{"compound": "the gas-phase dissociation NS⁻ → N + S⁻", "method": "ωB97M-V//ωB97X-D3(BJ)", "remark": "not checked against measurements", "E_diss at 0 K [eV]": 4.00}
{"compound": "NiAl", "space_group": "Pm-3m", "system": "(110) surface", "method": "rev-vdW-DF2", "remark": "not checked against measurements", "workfunction [eV]": 4.90, "lab value": "work function = 4.81 eV (CsCl structure (B2), (110) face, photoemission low-energy cutoff)"}